Simulation summary

TASK run on ordered Al0.5Ga0.5GeSe [P2/m, no. 10] finished: me* = 0.51 m₀
r²SCAN run on YScN2 [P2/m, no. 10] finished: unit-cell edge length a = 5.775 angstrom, lattice parameter b = 3.327 angstrom, unit cell dimension c = 8.144 angstrom
HISS run on Mg5Ta3N8 [R-3m], neutral N vacancy (next to 3 Mg and 3 Ta), 32-atom cell finished: DOS near EF (about ±0.4 eV) = 0.149 states/eV per atom
r2SCAN+SOC run on HgGeSb2 [I-42d], (110) surface, 9.0 Å film finished: VBM depth below vacuum = 4.6 eV
PET-MAD-S 1.6 (machine-learned potential) run on Mg3ZrCu4 [R-3m, no. 166], Ti_Zr defect, 1/4 substitution finished: energy of substitution = 0.2 eV
r²SCAN run on CsPbCl2Br [Cmmm, no. 65], Au_Pb defect, 1/6 substitution (remark: doubtful) finished: energy of substitution = 3.3 eV
r²SCAN run on Cu2ZnSnS4 [Pmn21, no. 31] finished: volume per atom = 20 Å³ per atom [experimental value: Cu2ZnSnS4 (I-4): volume 20.02 Å³/atom (293 K, diffraction)]
HSE06 run on ScAuZnAl, (110) film, about 9 Å thick, with Li for the outermost Zn finished: calculated band gap Eg = 0.0 eV
SCAN+rVV10 run on NaCl-type BaPo (110) surface, 7.5 Å thick film finished: electron affinity (EA) = 2.7 eV
PBEsol run on NbVIr6 [P-6m2, no. 187] finished: volume per atom = 14 Å³ per atom
optB88-vdW run on Sc2SiTe [R-3m], As substituting for Si, 1 in 7 finished: DOS near EF (about ±0.4 eV) = 0.246 states/eV per atom
PBEsol run on ordered K0.5Rb1.5TeBr4I2 [Pm, no. 6] finished: me* = 0.43 m₀
SCAN+rVV10 run on KNaCu2Te2 [P-3m1], (11-20) surface, 6.6 Å film finished: calculated band gap Eg = 1.8 eV
PBEsol run on Ba3Ti4O9 [R-3m, no. 166], V_Ba (q = 0) defect (9-fold site), 32-atom cell, chemical potentials of the pure elements (remark: doubtful) finished: ΔEf = 1.4 eV
r2SCAN+rVV10 run on TaMn2Ge [Fm-3m], (110) surface, 4.2 Å film finished: net magnetization = 1.3 μ_B/atom
HSE06 run on ordered Hg0.2Zn0.8Te [I-4m2, no. 119], Bi_Te defect (site 1 of 3), 1/25 substitution (remark: doubtful) finished: energy of substitution = 2.4 eV